MACE-MPA-0 (machine-learned potential) run on Zr8NiPdGa2 (space group P422) finished: C44 = 43.87 GPa, Poisson's ratio (Hill) = 0.355, longitudinal acoustic velocity (polycrystalline average) = 4.634 km/s, aggregate shear-wave velocity VS = 2.199 km/s, Debye temperature derived from elastic moduli = 271.1 K
PET-OMat-S (machine-learned potential) run on LaCuO3 (space group Pm-3m), at 16 GPa finished: average volume per atom = 10.7 A^3/atom; vs experimental value: LaCuO3 (P4/mmm) at ambient pressure: volume = 11.59 Å³/atom (diffraction)
MACE-MPA-0 (machine-learned potential) run on Y3O (space group R-3c) finished: ΔEf = -1.44 eV per atom
DFT (PBEsol) run on Co2Rh3Al3 (space group P4/mmm) (remark: without LO-TO splitting) finished: highest-frequency Γ mode without LO–TO splitting = 363 1/cm
HSE12s+SOC run on Cu2NiIr (space group #12), +2% (100) biaxial strain finished: calculated band gap = 0.00 eV
SevenNet-0 (machine-learned potential) run on Cd4SrGe3 (space group #123) finished: Voigt–Reuss–Hill shear modulus = 8.39 GPa, VRH Young's modulus = 23.76 GPa, C11 = 62.19 GPa, C12 = 35.12 GPa, C13 = 43.07 GPa, C33 = 54.73 GPa
DFT (LDA) run on CrCo4Ga3 (space group P4/mmm) finished: average volume per atom = 11.0 A^3/atom
PET-MAD-S 1.6 (machine-learned potential) run on TiV4C5 (space group #166) finished: average volume per atom = 9.2 A^3/atom
DFT (r2SCAN) run on Al7Cu6Co (space group #10), +1.5% (001) biaxial strain (remark: doubtful: the k-mesh, or the interpolation on it, may be too coarse) finished: electronic density of states near the Fermi level (within about 0.4 eV) = 0.249 states/eV per atom
EAM (force field) run on Ni3Pd3Fe2 (space group #47) finished: lowest zone-centre optic mode frequency (negative when imaginary) = 106.8 1/cm
DFT (PBEsol) run on ZrCdSi2O7 (space group #5), -4.5% strain along [100], no Poisson relaxation finished: electron band mass = 0.54 m_e
WC run on SnCo2Pt5 (space group #139) finished: electronic density of states near the Fermi level (within about 0.2 eV) = 0.911 states/eV per atom, spin polarisation near the Fermi level = -48.04 %, highest spin moment of any atom = 1.895 μB